DFT results

compound  space group  case  lab value  method  remark  result
orthorhombic CoF₇GaK₂  Imma  -  -  r²SCAN  -  net magnetization 0.27 Bohr magnetons per atom
HfNiGeSi  Pm  -  -  PBEsol  -  mean atomic volume 15.3 Å³/atom
trigonal AuInPdSn  P3m1  -  -  PBE  -  mean atomic volume 21.9 Å³/atom
HfV3O8  P2/m  -  -  PBEsol  -  net magnetization 0.25 Bohr magnetons per atom
beta-Ag2Te  P21/c  +1.5% shear strain between [010] and [100]  unstrained Ag2Te (P21/c): band gap = 0.06 eV (bulk)  r²SCAN  -  theoretical bandgap 0.00 eV
orthorhombic ordered Ga₀.₅Al₀.₅As  Pmn2₁  -  -  LDA  -  theoretical minimum vertical band gap 1.203 eV
orthorhombic NbO₄Ru  Cmmm  -1.2% uniaxial strain along [010]  -  PBE  -  theoretical bandgap 0.00 eV
vacancy-ordered double perovskite cesium hexachlorotungstate(IV)  -  -  volume = 29.87 Å³/atom (293 K, diffraction)  PW91  -  mean atomic volume 32.5 Å³/atom
orthorhombic O₄TiV  Pmmm  -1% biaxial strain in the (001) plane  -  PBE  -  distance from Ti to its farthest first-shell neighbor 2.011 Å; strain component in the direction normal to (001) 0.360 %
SrSm2MnO5  P4/mbm  -  -  PBE+U  -  a-axis length 6.668 Å; c 5.725 Å
hafnium(IV) selenide  -  two-dimensional structure, -0.8% biaxial strain in its plane  -  PBE  -  min. optical phonon freq. at Γ (imag. as negative) 89.78 cm-1
rhombohedral GST-124  R3m  -  -  LDA  -  theoretical minimum vertical band gap 0.203 eV
CuCrNI  R3m  -  -  LDA  not the ground state  density of states N(E) averaged over approximately E_F ± 0.2 eV 0.573 states/eV per atom; mean magnitude of the group velocity on the Fermi surface 2.412 10⁵ m/s; DOS spin polarization near E_F 55.54 %; largest local spin magnetic moment μ_spin 2.737 μ_B
Ga3BAs4  P-43m  -  -  PBEsol+D3  -  ν_VRH 0.240; estimated Vickers hardness (empirical correlation) 7.794 GPa; longitudinal sound velocity v_l (polycrystalline) 5.308 km/s; polycrystalline shear wave velocity 3.103 km/s; elastic Debye temperature θ_D 376.7 K
B2 HgLa  -  -  -  r²SCAN  -  density of states N(E) averaged over approximately E_F ± 0.2 eV 1.376 states/eV per atom; mean magnitude of the group velocity on the Fermi surface 3.207 10⁵ m/s
trigonal Al₄AsIn₂PSb₄  P3m1  +2.25% shear strain between [1-100] and [11-20]  -  r²SCAN  doubtful: it includes the strain energy of another functional's geometry  E_strain 1.187 meV atom⁻¹
tetragonal hafnium(IV) silicate  P4̄m2  -  HfSiO4 (I41/amd): volume = 10.73 Å³/atom (diffraction)  SevenNet-l3i5 (machine-learned potential)  -  mean atomic volume 10.3 Å³/atom
SnGeSi14  P-42m  -  -  revPBE  doubtful: it includes the strain energy of another functional's geometry  formation energy from the elements 0.05 eV per atom
rhombohedral In₃LiO₂  R3̄m  -  -  SevenNet-l3i5 (machine-learned potential)  doubtful: it relaxed to a cell whose proportions differ from the given one's by over 8%  c11 47.65 GPa; c12 60.91 GPa; c13 19.16 GPa; c33 34.50 GPa; c44 3.19 GPa
trigonal ClGaInSb  P3m1  -  -  rev-vdW-DF2  -  D_calc 4.737 g cm⁻³; mean nearest-neighbor separation 2.736 Å; a-axis length 3.710 Å; c 20.10 Å; average distance from the Cl site to its 3 nearest neighbors 2.733 Å
InAl2  P-3m1  -  -  PBEsol  doubtful: the k-mesh, or the interpolation on it, may be too coarse  density of states N(E) averaged over approximately E_F ± 0.2 eV 0.446 states/eV per atom
tetragonal AlCuIrRu  P4mm  -  -  rSCAN  -  theoretical bandgap 0.00 eV
rock-salt HfC  Fm-3m  -  -  PBEsol  without LO-TO splitting  highest phonon wavenumber at q = 0 (without LO–TO splitting) 456 cm-1
Bi3SbSe6  -  sheet, +1% uniaxial strain in its plane, at right angles to a shortest lattice vector  -  PBE  -  IP 5.52 eV